When PbSnTe4Zn2 (space group #156) is calculated with PBEsol, the computed smallest direct gap is 0.909 eV. Experiment gives unstrained AuBr3Cs (I4/mmm) a band gap of 1.6 eV (optical measurement). When tetragonal AuBr3Cs perovskite ((001) plane strained biaxially by -2.4%, remaining dimensions unchanged) is calculated with HSE06@PBE, the computed smallest direct gap is 0.780 eV. We ran GW (G0W0@r²SCAN) on C2H10N2OSe3W (space group #14) (same cell size and shape as C2H10N2OS3W) and found that its computed smallest direct gap is 3.674 eV. We ran HLE16 on ordered Ga0.5Al0.5P0.5As0.5 (space group #25) and found that its computed smallest direct gap is 1.971 eV. We ran rev-vdW-DF2 on Hf4S3Se7Sn (space group #156) (ε_[1-100] = -0.8%, uniaxial) (remark: doubtful: the gap is so narrow that the bands may be crossed or inverted) and found that its computed smallest direct gap is 1.035 eV. When BaO3Ti (tetragonal, P4mm) is measured, the smallest direct gap is 3.13 eV (single crystal, 298 K, from k^2 extrapolation, optical absorption edge). We ran HSE06 on BaO3Ti (space group #87) and found that its computed smallest direct gap is 4.018 eV. When AlGa4In2P7 (space group #160) (under 3 GPa) is calculated with HSE06, the computed smallest direct gap is 2.219 eV. We ran HSE06+D3(BJ) on C3H6N8 (space group P-1) and found that its computed smallest direct gap is 5.328 eV. When SrNa2S2 (space group P-3m1) (on the lattice of SrAg2S2) is calculated with r²SCAN50, the computed smallest direct gap is 6.952 eV. We ran LDA on C18H22Al2O4Se2 (space group #2) (under 4 GPa) and found that its computed smallest direct gap is 3.219 eV. In experiments on unstrained S2Sn (CdI2 type, P-3m1), the smallest direct gap is 2.88 eV (single crystal, forbidden direct transitions, optical absorption). When S2Sn (space group #166) (ε_[1-100] = -1.2%, uniaxial) is calculated with r2SCAN, the computed smallest direct gap is 1.752 eV. When HfS4Se (space group #10) is calculated with DD-RSH-CAM, the computed smallest direct gap is 1.729 eV. When Pt4S10Sn (space group #12) (under 4.5 GPa) is calculated with HSE06+D3(BJ), the computed smallest direct gap is 1.220 eV. When C3HClO3 (space group #14) is calculated with HSE06+D3(BJ), the computed smallest direct gap is 5.886 eV. In the lab, unstrained GaAs (zincblende, F-43m) shows a band gap of 1.43 eV. We ran TPSSh on wurtzite GaAs (space group P63mc) (+3.6% shear strain between [0001] and [1-100]) and found that its computed smallest direct gap is 1.113 eV and its median energy of the optical transitions is 4.398 eV. When Cd6BeS3Te4 (space group R3m) (at 4 GPa) is calculated with TASK, the computed smallest direct gap is 1.394 eV. We ran TASK on AsBaHMg (space group #129) and found that its computed smallest direct gap is 2.532 eV. When AsAuCuK4P (space group #8) (under 1 GPa) is calculated with HSE06, the computed smallest direct gap is 1.818 eV and the hole mass (harmonic mean over directions) is 1.618 m_e. When Al2CuIS3 (space group #8) (ε_[100] = +4.5%, uniaxial) is calculated with HSE06, the computed smallest direct gap is 2.758 eV, the energy relative to the unstrained cell is 10.59 meV/atom and the uniaxial stress, positive in tension is 3.294 GPa. We ran HSE06 on Ag2ZnGa2S5 (space group Cm) (-1% biaxial strain in the (001) plane) and found that its computed smallest direct gap is 1.732 eV. When anti-K2NiF4-type Bi2Ca4O (ε_biax = +4.5% in the (100) plane) is calculated with AM05, the computed smallest direct gap is 0.588 eV. When C20H17N3O3 (space group #1) (under 4 GPa) is calculated with r²SCAN+D3(BJ), the computed smallest direct gap is 3.203 eV. When C2H6N10O2 (space group #2) (under 3 GPa) is calculated with GW (G0W0@HSE06), the computed smallest direct gap is 5.985 eV. We ran TPSSh on LaY3Hf4O14 (space group R-3m) and found that its computed smallest direct gap is 4.630 eV. When CH3N3O2Se (space group #2) (ε_biax = +0.8% in the (010) plane) is calculated with HSE06+D3, the computed smallest direct gap is 5.214 eV. We ran TPSSh on AgCN (space group #160) and found that its computed smallest direct gap is 4.675 eV. When Y3AlO6 (space group R3) (at 6 GPa) is calculated with WC, the computed smallest direct gap is 4.675 eV. Experiment gives Al4C4Si (P63mc) a smallest direct gap of 3.2 eV (hexagonal wurtzite-type Al4C4Si, phase modulated spectroscopic ellipsometry). When Al4C4Si (space group #186) is calculated with B1WC, the computed smallest direct gap is 2.776 eV. When CS2 (space group Cmce) (at 4 GPa) is calculated with HISS, the computed smallest direct gap is 3.349 eV. In the lab, unstrained LaN2OTa (alloy, Imma) shows a band gap of 2.0 eV (optical measurement). When LaN2OTa (space group #69) (ε_biax = +1% in the (100) plane) is calculated with PBEsol, the computed smallest direct gap is 0.803 eV. When C5H5F3Zr (space group P21/m) (at 1.5 GPa) is calculated with HSE06+D3, the computed smallest direct gap is 5.623 eV. When Ag2K2Se4Ti (space group #21) is calculated with HSE06, the computed smallest direct gap is 2.476 eV and the median energy of the optical transitions is 5.872 eV.